NaTaO3 [#161]; r²SCAN; atomic volume 11.8 Å³/atom; vs lab value: NaTaO3 (Pnma): volume 12.54 Å³/atom (diffraction)
RhCu [#51], +1.2% uniaxial strain parallel to [010]; MACE-MPA-0 (machine-learned potential); atomic volume 13.3 Å³/atom